{"compound": "trigonal cadmium tin diphosphide", "space_group": "P3m1", "system": "uniaxial strain ∥ [11-20]: +1.5%", "method": "DFT-PBEsol", "V/N [Å3/atom]": 25}
{"compound": "cubic strontium tin oxide", "space_group": "Pm-3m", "system": "at a pressure of 2.5 GPa", "method": "rigid-ion Morse (force field)", "V/N [Å3/atom]": 13, "lab value": "SrSnO3 (Pnma) at ambient pressure: volume = 13.13 Å³/atom (diffraction)"}
{"compound": "orthorhombic Ru3Ni", "space_group": "Pmmm", "method": "DFT-PBEsol", "V/N [Å3/atom]": 13}
{"compound": "cubic Ni2CuSn", "space_group": "F-43m", "system": "at a pressure of 2 GPa", "method": "DFT-PBEsol", "V/N [Å3/atom]": 13, "lab value": "Ni2CuSn (Fm-3m) at ambient pressure: volume = 13.05 Å³/atom (diffraction)"}
{"compound": "MgAg3", "space_group": "P63/mmc", "method": "DFT-PBEsol", "V/N [Å3/atom]": 17, "lab value": "MgAg3 (Pm-3m): volume = 17.34 Å³/atom (diffraction)"}
{"compound": "anatase-type ZrO2", "space_group": "I41/amd", "method": "PET-OMAD-S+D3(BJ) (machine-learned potential)", "V/N [Å3/atom]": 14, "lab value": "ZrO2 (P21/c): volume = 11.73 Å³/atom (298 K, diffraction)"}
{"compound": "lanthanum dititanate pyrochlore", "method": "MACE-MPA-0 (machine-learned potential)", "V/N [Å3/atom]": 13, "lab value": "La2Ti2O7 (P21): volume = 12.65 Å³/atom (diffraction)"}
{"compound": "monoclinic Ni3Al4", "space_group": "C2/m", "system": "uniaxial strain ∥ [001]: -0.5%", "method": "DFT-PBE", "V/N [Å3/atom]": 14}
{"compound": "trigonal Na3Gd3WSi4", "space_group": "P3m1", "method": "PBE+U", "V/N [Å3/atom]": 23}
{"compound": "orthorhombic Hg2Zn3SeTe4", "space_group": "Imm2", "system": "ε_biax = +3% in the (001) plane", "method": "DFT-PBE", "V/N [Å3/atom]": 32}
{"compound": "monoclinic B2Al4PAs5", "space_group": "Cm", "method": "MACE-MPA-0 (machine-learned potential)", "V/N [Å3/atom]": 20}
{"compound": "rhombohedral Cs4BaBr6", "space_group": "R-3c", "system": "uniaxial strain ∥ [11-20]: +1.2%", "method": "DFT-PBEsol", "V/N [Å3/atom]": 41}
{"compound": "trigonal YLuAl2O6", "space_group": "P-3m1", "system": "uniaxial strain ∥ [0001]: +3.6%", "method": "DFT-r2SCAN", "V/N [Å3/atom]": 12}
{"compound": "rhombohedral nickelous oxide", "space_group": "R-3m", "method": "rigid-ion Morse (force field)", "V/N [Å3/atom]": 9, "lab value": "NiO (Fm-3m): volume = 9.11 Å³/atom (diffraction)"}
{"compound": "tetragonal GeSnSeTe", "space_group": "P4/mmm", "method": "PET-MAD-S 1.6 (machine-learned potential)", "V/N [Å3/atom]": 27}
{"compound": "monoclinic SnGe2Si", "space_group": "Cm", "system": "ordered R3m structure with 25% unlike-atom pairs", "method": "DFT (LDA)", "V/N [Å3/atom]": 24}